Calculated properties

rigid-ion Morse (force field) gives rhombohedral magnesium metasilicate (MgSiO3) in R3c (remark: without LO-TO splitting) an ω_max(Γ) of 950 cm^-1. Experimentally, MgSiO3 (R-3) has a highest zone-centre phonon of 802 cm⁻¹ (powder, 293 K, Raman spectroscopy).